Simulation summary

We ran DFT-PBE on orthorhombic OsSb2 (space group Pnnm) and found that its calculated VBM–CBM gap is 0.35 eV. When OsSb2 (Pnnm) is measured, the optical gap is 0.21 eV (at 298 K, by diffuse reflectance).
We ran DFT (r2SCAN) on 2H-AgInO2 (space group P6_3/mmc) and found that its calculated VBM–CBM gap is 0.74 eV. In experiments on AgInO2 (α, delafossite, R-3m), the band gap is 1.9 eV.
We ran r2SCAN+rVV10 on LiRuIF5 (space group P-1) and found that its calculated VBM–CBM gap is 0.67 eV.
When orthorhombic ZnAl2Se4 (space group Amm2) is calculated with DD-r2SCANH with spin-orbit coupling, the calculated VBM–CBM gap is 2.59 eV. In experiments on ZnAl2Se4 (I-4), the band gap is 3.5 eV (single crystal, 298 K).